Simulation summary

| Crystal | Space group | System | Theory | Remark | Result | measured |
|---|---|---|---|---|---|---|
| Ge4SSeTe2 | Cmmm | - | r2SCAN | - | unit-cell parameter a 8.147 Å; b-axis lattice constant 11.53 Å; lattice parameter c 4.077 Å; volumetric mass density 5.696 g/cc; mean nearest-neighbour (NN) spacing 2.834 Å | - |
| La2Pd3CuGa4 | P-4m2 | - | r2SCAN | - | volumetric mass density 8.053 g/cc; mean nearest-neighbour (NN) spacing 2.673 Å; unit-cell parameter a 4.406 Å; lattice parameter c 9.979 Å; avg. 1NN shell distance (Ga site) 2.528 Å | - |
| tetragonal FePtZnCu | I$\bar{4}$m2 | - | MACE-MPA-0 (machine-learned potential) | - | Voigt–Reuss–Hill shear modulus 51.90 GPa; Young's modulus E in the Hill approximation 140.9 GPa; elastic stiffness coefficient c$_{11}$ 209.0 GPa; elastic stiffness coefficient c$_{12}$ 151.3 GPa; elastic stiffness coefficient c$_{13}$ 143.0 GPa; elastic stiffness coefficient c$_{33}$ 195.3 GPa | - |
| Ti2TaS6 | C2/m | - | r²SCAN+rVV10 | - | E$_{f}$ -1.50 eV/atom | - |
| triclinic C$_{20}$H$_{17}$ClN$_{2}$O$_{4}$ | P1 | under an applied pressure of 1.5 GPa | rVV10 | - | calculated band gap 3.01 eV | - |
| tetragonal WCo$_{4}$Al$_{3}$ | I4/mmm | - | TM | - | electronic density of states near the Fermi level (within about 0.2 eV) 0.297 states/eV per atom; spin polarization P close to the Fermi level 89.35 %; highest spin moment of any atom 0.814 μ_B | - |
| monoclinic Cu$_{2}$SO$_{3}$ | P2$_{1}$/c | +1.6% biaxial (010) strain at constant perpendicular cell length | r2SCAN | - | calculated smallest valence-to-conduction band gap at the same k-point 2.033 eV | - |
| tetragonal Sr$_{2}$Pd$_{4}$As$_{3}$Sb | P$\bar{4}$m2 | - | optB88-vdW | - | calculated band gap 0.00 eV | - |
| orthorhombic VS | Cmcm | - | PBEsol | - | electronic density of states near the Fermi level (within about 0.4 eV) 0.732 states/eV per atom | - |
| rutile NbO$_{2}$ | P4$_{2}$/mnm | - | SevenNet-0 (machine-learned potential) | - | volume per atom 12.2 Å³/atom | NbO2 (I41/a): volume 11.68 Å³/atom (diffraction) |
| rhombohedral InAl$_{3}$Sb$_{2}$As$_{2}$ | R3m | (0001) in-plane biaxial strain of -0.75% | r2SCAN | doubtful: the gap is so narrow that the bands may be crossed or inverted | calculated smallest valence-to-conduction band gap at the same k-point 0.115 eV | - |
| monoclinic C$_{3}$H$_{5}$ClN$_{2}$S | P2$_{1}$/c | - | HSE06+D3 | - | calculated band gap 5.43 eV | - |
| cubic PdTe | F$\bar{4}$3m | - | MS2 | - | volume per atom 26.1 Å³/atom | PdTe (P63/mmc): volume 21.17 Å³/atom (diffraction) |
| orthorhombic Ca$_{2}$ZnAsSb | Cmc2$_{1}$ | - | PET-OMAD-S (machine-learned potential) | - | volume per atom 24.7 Å³/atom | - |
| MgGaBSe2STe | P1 | - | PBEsol | - | E$_{f}$ -0.53 eV/atom | - |
| CeCu2Al3 | P6/mmm, hexagonal | - | LDA | - | electronic density of states near the Fermi level (within about 0.2 eV) 1.195 states/eV per atom; spin polarization P close to the Fermi level 38.49 %; highest spin moment of any atom 0.336 μ_B | - |